DFT results

Calculations on Na₄PtH₄ (space group I4/m, No. 87) with r2SCAN+rVV10 yield a lowest principal plasma energy of 3.30 eV, a solar-weighted absorptance of a planar surface of 50 %, a plasmonic FOM (−Re ε/Im ε) at 633 nm of 0.50, a reflectance R at λ = 633 nm of 43 %, a visible light transmission (VLT) at 10 nm film thickness of 67 % and a polarization-dependent reflectance difference (633 nm) of 51 points.

Calculations on Rb₂SrHfO₄ (space group I4̄, No. 82) with r2SCAN yield a volume of 22 A^3/atom.

Calculations on Rb2LuInF6 (space group R-3) with HSE06 yield a computed smallest direct band-gap energy Eg,dir of 4.67 eV.

With r2SCAN, we obtain for Ba₂Bi (space group I4/mmm, No. 139) a magnetic moment per atom of 0.0 μB per atom.

With PBE, we obtain for LiCdGaF₆ (space group P3̄1c, No. 163) a volume of 12 A^3/atom.

Calculations on Br₄Cl₃F (space group Amm2, No. 38) with r2SCAN+rVV10 with independent particles and HSE06's gap, where absorption reaches 1 per μm (remark: by direct transitions alone, 0.18 eV above the indirect gap) yield an optical absorption edge taken at α = 1 μm⁻¹ of 2.98 eV.

Calculations on TaAs (space group I4₁md, No. 109) with r2SCAN yield a magnetic moment per atom of 0.0 μB per atom.

With PBEsol, we obtain for Cu7Sb (space group P4/mmm) a line resistivity at 8 nm linewidth and 300 K (square cross-section) of 14.8 μΩ-cm.

With DD-r2SCANH with spin-orbit coupling, we obtain for monoclinic YNbO₄ a computed energy gap of 6.1 eV. In experiments on it, the band gap is 4.56 eV (monoclinic fergusonite, powder, 300 K, diffuse reflectance).

Calculations on NaTe (space group P6₃/mmc, No. 194) with r2SCAN yield an E_form of -0.8 eV per atom. Experimentally, NaTe (phase not stated) has a formation enthalpy of -173.3 kJ/mol, or -0.8981 eV/atom.

Calculations on TmPt₂Si₂ (space group I4/mmm, No. 139) with r2SCAN yield an average screening contribution to the Pt 4f7/2 shift of 0.59 eV.

With r2SCAN, we obtain for PdP₂ (space group Cmmm, No. 65) an E_form of -0.4 eV per atom.